First-principles data

optB88-vdW predicts that zinc-blende cadmium sulphide has a calculated lowest direct bandgap of 0.94 eV. When CdS (F-43m) is measured, the band gap is 2.42 eV (sphalerite, 298 K). G0W0 from r2SCAN predicts that Bi12SiO20 in I23 (on the r2SCAN structure) has a calculated lowest direct bandgap of 4.14 eV. vdW-DF-cx predicts that GdScS3 in Pnma has a calculated lowest direct bandgap of 1.18 eV. As measured, it has a band gap of 2.1 eV (optical band gap). HSEsol predicts that NiSO4 in Cmcm has a calculated lowest direct bandgap of 5.15 eV.